Computed values

Crystal	Space group	Case	Method	Remark	Result	observed
cubic TaTiBa₂O₆	Fm3̄m, cubic	-	PBEsol	without LO-TO splitting	highest optical phonon frequency at Γ 743 cm^-1	-
hexagonal Pd₅Mn	P6̄2m, hexagonal	-	SevenNet-0 (machine-learned potential)	not the ground state; without LO-TO splitting	highest optical phonon frequency at Γ 173 cm^-1	-
trigonal Al₃Ga₂InN₆	P3m1, trigonal	-	r2SCAN+D3(BJ)-ATM	-	⟨ε_∞⟩ 5.066; static refractive index n(0) averaged over directions 2.251	-
AgInTe2	R3m	-	LDA	without LO-TO splitting	highest optical phonon frequency at Γ 184 cm^-1	AgInTe2 (I-42d): highest zone-centre phonon = 168 cm⁻¹ (far-infrared reflectivity)
rhombohedral GaNi₂Fe₂	R3̄m, rhombohedral	-	r²SCAN	-	DOS near E_F (about ±0.2 eV) 0.789 states/eV per atom; spin polarization near the Fermi level -60.88 %; maximum local spin moment 2.877 μB	-
orthorhombic ordered YSc₀.₅In₀.₅N₂	Cmmm, orthorhombic	biaxial ε_∥ = +2.4%, (001) plane	PBEsol	without LO-TO splitting	highest optical phonon frequency at Γ 590 cm^-1	-
orthorhombic ordered BaSe₀.₈Te₀.₂	Immm, orthorhombic	-	r²SCAN	-	static ε_r 12.7	-
orthorhombic Zr₄N₃O	Cmmm, orthorhombic	-	TM	-	volume per atom 12.1 Å³ per atom	-
BaScSb	P4/nmm	-	PBEsol	-	volume per atom 31.8 Å³ per atom	-
orthorhombic Co₂Cr	Immm, orthorhombic	-	r²SCAN	doubtful	Voigt–Reuss–Hill shear modulus 89.58 GPa; VRH Young's modulus 211.6 GPa; frequency of the highest optical mode at Γ in the computed cell 281.9 cm^-1; VRH Poisson's ratio 0.181; polycrystalline P-wave velocity 5.204 km s⁻¹; transverse sound velocity v_t of the polycrystalline aggregate 3.248 km s⁻¹	-
tetragonal Cu₂CaSiTe₄	I4̄2m, tetragonal	-	HSEsol	-	conduction-band effective mass 0.49 m0	-
beta-TeO₃	-	-	evGW@r2SCAN	-	calculated minimum direct band gap 4.052 eV	-
monoclinic SnRbH	P2₁/m, monoclinic	constrained to the KSnH lattice	r²SCAN	-	mean distance to the closest neighbouring atom 2.111 Å; Rb-site bond length averaged over the 3 nearest neighbours 2.773 Å	-
tetragonal CdBe₄Te₅	I4̄m2, tetragonal	under uniaxial strain of +1.6% in the [001] direction, other dimensions fixed	r²SCAN	without LO-TO splitting	highest optical phonon frequency at Γ 505 cm^-1	-
tetragonal ordered Mg₀.₂₅Cd₀.₂₅Zn₀.₅S	I4̄2m, tetragonal	uniaxially strained by -0.75% along [110]	DD-PBE0	-	calculated minimum direct band gap 3.502 eV	-
tetragonal RbCsGeCl₄	I4mm, tetragonal	-	HISS	-	conduction-band effective mass 0.29 m0	-
rutile SnO₂	P4₂/mnm, tetragonal	biaxial ε_∥ = +0.75%, (100) plane	HSE06	-	lowest Γ-point phonon frequency excluding acoustic modes (imaginary reported as negative) 133.9 cm^-1	-
monoclinic ordered Hf₀.₅Zr₀.₅SeS₀.₂₅Te₀.₇₅	Pm, monoclinic	-	optPBE-vdW	-	formation energy per atom -1.23 eV atom⁻¹	-
monoclinic ordered Sn₀.₃₇₅Si₀.₃₇₅Ge₀.₂₅	Cm, monoclinic	-	HISS	doubtful	calculated E_g 0.44 eV	-
tetragonal Zn₂CdS₃	I4̄m2, tetragonal	biaxial ε_∥ = +2.25%, (001) plane	PBE0	-	calculated E_g 3.40 eV	-
Ti5Ta	P-1	-	optB88-vdW	doubtful: it includes the strain energy of another functional's geometry	formation energy per atom 0.06 eV atom⁻¹	-
Ga4SnSb2Se	I-42m	-	PBEsol	-	compression modulus 49 GPa	-
orthorhombic NbSi₃CGe₃	Pmm2, orthorhombic	-	HLE17	-	DOS near E_F (about ±0.2 eV) 0.439 states/eV per atom	-
monoclinic Mg₆S₅Se	C2/m, monoclinic	-	HISS	-	calculated minimum direct band gap 4.196 eV	-